Calculated properties

InGeTe3 (R-3)
functional: r2SCAN with spin-orbit coupling
valence-band-edge spin splitting calculated with r²SCAN: 0.000 meV
r2SCAN-calculated Rashba SOC parameter α of the VB edge: 0.00 eV Å
spin splitting at the bottom of the conduction band with the r2SCAN meta-GGA: 0.000 meV
αR (CBM, r2SCAN): 0.00 eV Å
ΔE_valley (VBM, r2SCAN): 0.000 meV

GeLa2MgO6 (R-3), element: La
functional: r2SCAN, harmonic
lowest zone-centre optical mode frequency calculated with r2SCAN (negative if imaginary): 43 cm-1
frequency of the top phonon branch at Γ at the r2SCAN level, ignoring LO-TO splitting: 725 cm-1
minimum r2SCAN phonon frequency at cell-doubling zone-boundary points (negative if imaginary): 65 cm-1
max. imag. phonon freq. (r2SCAN, listed as negative, 0 if none): 0 cm-1
highest r2SCAN phonon frequency: 725 cm-1
r²SCAN mean phonon frequency: 341 cm-1

AuBa2P7 (P21/m)
functional: r2SCAN+rVV10
ρ_calc: 4.54 g/cm³
decomposition energy (negative if stable): 82 meV per atom
cohesive energy Ec: 3.94 eV atom⁻¹

cubic BaF2 (Fm-3m)
functional: r2SCAN
volume per atom: 19.8 A^3/atom
measured: volume 19.86 Å³/atom (diffraction)

InS (I4/mmm)
functional: r2SCAN+rVV10
formation energy per atom: -0.68 eV atom⁻¹
measured: InS (Pnnm): formation enthalpy -138.1 kJ/mol (298.15 K)

BiCs2F6Rb (Fm-3m)
functional: HSE06
calculated band-gap energy: 6.10 eV

LiAgBi (P-6m2)
functional: PBEsol
volume per atom: 22.4 A^3/atom

Ba2InSbO6 (Fm-3m)
functional: HSE06
calculated band-gap energy: 2.71 eV